First-principles data

| Compound | Symmetry | System | Method | Remark | Result | measured |
|---|---|---|---|---|---|---|
| PbB₂GeO₆ | No. 148 | +3% biaxial strain parallel to (0001), zero out-of-plane strain | PBEsol | - | computed E_gap 3.31 eV | - |
| B2 ruthenium aluminide | - | +2.4% strain applied along the [001] axis | SevenNet-l3i5 (machine-learned potential) | without LO-TO splitting | highest phonon wavenumber at q = 0 (without LO–TO splitting) 237 1/cm | - |
| CuNiSe2 | P3m1 | +2% biaxial strain in the (0001) plane, other dimensions held | r2SCAN | - | ⟨dNN⟩ 2.354 Å; minimum distance from Ni to its nearest neighbors 2.321 Å; maximum first-shell bond length around nickel 2.673 Å | - |
| NbTaN₂ | No. 44 | - | PBEsol | - | Voigt–Reuss–Hill shear modulus 259.1 GPa; polycrystalline Young's modulus (Hill) 623.6 GPa; VRH Poisson's ratio 0.204; longitudinal wave velocity of the polycrystalline aggregate 7.708 km s⁻¹; speed of sound (shear waves, polycrystal) 4.702 km s⁻¹ | - |
| chromium(VI) oxide | No. 40 | - | r2SCAN+D3(BJ) | doubtful | ⟨dNN⟩ 1.627 Å | - |
| Ba2LaIrO6 | R-3 | -1.2% biaxial strain in the (0001) plane | HSE06 | - | magnetic moment 0.20 μB/atom | - |
| Zn₁₀CdGd | No. 74 | - | PBE+U | - | formation energy from the elements -0.15 eV per atom | - |
| Al₂Ga₃InP₆ | No. 6 | +0.5% strain applied along the [010] axis | PBE | doubtful | hole conductivity effective mass (directional harmonic mean) 0.273 m_0 | - |
| Y2S3 | - | sheet | PET-OMat-S+D3(BJ) (machine-learned potential) | - | mean 2D Young's modulus 74.53 N/m | - |
| Fe₂BiTiO₆ | No. 146 | -2.25% [112̄0] uniaxial strain, lateral dimensions fixed | PET-OMat-S (machine-learned potential) | - | energy difference ΔE with respect to the unstrained lattice 4.710 meV per atom; uniaxial stress (+ tensile, − compressive) -5.632 GPa | - |
| wadsleyite (Mg2SiO4) | Imma | - | PBEsol | - | atomic volume 9.7 A^3/atom | volume 9.61 Å³/atom (diffraction) |
| CoN | F-43m | -3.6% uniaxial strain along [111] | LDA | - | DOS near EF (about ±0.2 eV) 0.681 states/eV per atom; average band velocity magnitude at EF 5.079 10⁵ m/s; energy difference ΔE with respect to the unstrained lattice 7.512 meV per atom; uniaxial stress (+ tensile, − compressive) -7.276 GPa | - |
| HfSiO4 | F-43m | - | PBE | without LO-TO splitting | highest phonon wavenumber at q = 0 (without LO–TO splitting) 1055 1/cm | HfSiO4 (I41/amd): highest zone-centre phonon 1018 cm⁻¹ (Raman spectroscopy) |
| rock-salt TiN | Fm-3m | +1.5% biaxial strain in the (001) plane | PBE | - | atomic volume 9.8 A^3/atom | unstrained TiN (Fm-3m): volume 9.49 Å³/atom (diffraction) |
| alpha-cesium chloride | - | (001) biaxial strain, ε = +0.5% | PBE0 | - | computed E_gap 7.02 eV | unstrained CsCl (Pm-3m): band gap 8.3 eV |
| MnCaSe₂ | No. 141 | - | LDA | - | CBM effective mass 0.50 m_0 | - |
| Ga₃PSb₂ | No. 156 | - | WC | - | DOS near EF (about ±0.2 eV) 0.050 states/eV per atom | - |
| GeSi₇ | No. 146 | - | GFN1-xTB (tight binding) | - | atomic volume 20.5 A^3/atom | - |
| mercuric sulfide | No. 152 | P = 2 GPa | PBEsol | - | atomic volume 20.0 A^3/atom | HgS (P3221) at ambient pressure: volume 23.55 Å³/atom (diffraction) |
| TlAlO2 | Fd-3m | on the lattice of KAlO2 | HSE06@PBE | - | computed E_gap 3.51 eV | - |
| SnCoAg₂ | No. 225 | - | PBEsol | - | magnetic moment 0.39 μB/atom | - |
| GeSi₃O₈ | No. 5 | (001) biaxial strain, ε = -1.6% | rigid-ion Morse (force field) | - | energy difference ΔE with respect to the unstrained lattice 1.058 meV per atom; average of the two in-plane principal stresses (tension taken as positive) -0.786 GPa | - |
| CrTiNbN3 | P3m1 | - | PET-OMat-S (machine-learned potential) | - | atomic volume 9.8 A^3/atom | - |
| SnSiO₄ | No. 65 | - | r2SCAN | - | hole conductivity effective mass (directional harmonic mean) 1.399 m_0 | - |
| InScCdO₄ | No. 160 | +1.5% strain applied along the [0001] axis | SevenNet-0 (machine-learned potential) | - | energy difference ΔE with respect to the unstrained lattice 1.533 meV per atom; uniaxial stress (+ tensile, − compressive) 2.307 GPa | - |
| SnSi6C7 | R3m | +2% biaxial strain in the (0001) plane, other dimensions held | PBEsol | - | computed E_gap 0.77 eV | - |
| TiHf₃S₈ | - | atomically thin sheet, both in-plane lattice constants changed by +2% | PBEsol | - | energy difference ΔE with respect to the unstrained lattice 8.547 meV per atom; avg. in-plane σ2D (tension > 0) 1.810 N/m | - |
| MoSiC₂ | No. 115 | (001) biaxial strain, ε = +3% | PBE | - | computed E_gap 0.00 eV | - |
| Fe₂CuSe₄ | No. 227 | - | HSE03 | - | magnetic moment 0.27 μB/atom | - |
| Zr₂HfN₃ | No. 12 | -2% strain applied along the [001] axis | PBEsol | - | atomic volume 11.5 A^3/atom | - |
| Al₅In₂ | No. 12 | (100) biaxial strain, ε = -0.5% | PET-OMAD-S (machine-learned potential) | - | atomic volume 19.2 A^3/atom | - |
| InLuN₂ | No. 123 | - | PBEsol | doubtful | DOS near EF (about ±0.2 eV) 0.020 states/eV per atom | - |